{"compound": "BaSn5", "space_group": "P6/mmm", "method": "revPBE+D3", "longitudinal sound speed cl [km s⁻¹]": 3.13, "transverse sound velocity vt [km s⁻¹]": 1.69, "characteristic Debye temperature Θ [K]": 181, "measured": "Debye temperature = 182 K (roughly, from the low-temperature heat capacity, on a single crystal)"}
{"compound": "alpha-Ti", "space_group": "P63/mmc", "method": "LDA", "longitudinal sound speed cl [km s⁻¹]": 6.13, "transverse sound velocity vt [km s⁻¹]": 2.98, "characteristic Debye temperature Θ [K]": 394, "measured": "longitudinal speed of sound = 6.33 km/s (polycrystal, 293 K), transverse speed of sound = 3.125 km/s (polycrystal, 295 K), Debye temperature = 430 K (hcp)"}
{"compound": "Lu", "space_group": "P63/mmc", "method": "vdW-DF2", "longitudinal sound speed cl [km s⁻¹]": 2.99, "transverse sound velocity vt [km s⁻¹]": 1.76, "characteristic Debye temperature Θ [K]": 186, "measured": "longitudinal speed of sound = 2.765 km/s (293 K), transverse speed of sound = 1.574 km/s (293 K), Debye temperature = 166 K (298 K)"}
{"compound": "A15 Nb3Ir", "method": "PBE+D3", "longitudinal sound speed cl [km s⁻¹]": 5.74, "transverse sound velocity vt [km s⁻¹]": 3.08, "characteristic Debye temperature Θ [K]": 396, "measured": "Debye temperature = 377 K (calorimetric, specific heat)"}
{"compound": "D019 Mg0.75Cd0.25", "method": "r2SCAN+D4", "longitudinal sound speed cl [km s⁻¹]": 4.74, "transverse sound velocity vt [km s⁻¹]": 2.70, "characteristic Debye temperature Θ [K]": 322, "measured": "Debye temperature = 290 K (measured at about half the Debye temperature)"}
{"compound": "A15 V3Ga", "method": "LAK", "longitudinal sound speed cl [km s⁻¹]": 6.04, "transverse sound velocity vt [km s⁻¹]": 3.51, "characteristic Debye temperature Θ [K]": 472, "measured": "Debye temperature = 310 K (calorimetric, 0 K value, argon-quenched from 1250 °C)"}
{"compound": "C15 HfV2", "method": "optB86b-vdW", "longitudinal sound speed cl [km s⁻¹]": 4.01, "transverse sound velocity vt [km s⁻¹]": 0.541, "characteristic Debye temperature Θ [K]": 72.7, "measured": "Debye temperature = 187 K (Laves phase, calorimetric)"}
{"compound": "L12 ZrRh3", "space_group": "Pm-3m", "method": "r2SCAN+D4", "longitudinal sound speed cl [km s⁻¹]": 6.03, "transverse sound velocity vt [km s⁻¹]": 3.35, "characteristic Debye temperature Θ [K]": 447, "measured": "Debye temperature = 436 K (calorimetric)"}
{"compound": "Fe3Si", "space_group": "Fm-3m", "method": "vdW-DF-cx", "longitudinal sound speed cl [km s⁻¹]": 7.04, "transverse sound velocity vt [km s⁻¹]": 3.77, "characteristic Debye temperature Θ [K]": 561, "measured": "Debye temperature = 437 K (calorimetric)"}
{"compound": "α-KLuW2O8", "method": "SCAN", "longitudinal sound speed cl [km s⁻¹]": 4.64, "transverse sound velocity vt [km s⁻¹]": 2.34, "characteristic Debye temperature Θ [K]": 328, "measured": "Debye temperature = 303 K (calorimetric, T^3 term of the low-temperature heat capacity)"}
{"compound": "fluorite-type LuH2", "space_group": "Fm-3m", "method": "OFR2", "longitudinal sound speed cl [km s⁻¹]": 4.40, "transverse sound velocity vt [km s⁻¹]": 2.62, "characteristic Debye temperature Θ [K]": 394, "measured": "Debye temperature = 361 K"}
{"compound": "EuO", "space_group": "Fm-3m", "method": "AM05", "longitudinal sound speed cl [km s⁻¹]": 4.71, "transverse sound velocity vt [km s⁻¹]": 2.78, "characteristic Debye temperature Θ [K]": 367, "measured": "Debye temperature = 350 K (single crystal, from elastic constants, from ultrasonic elastic constants at 78 K)"}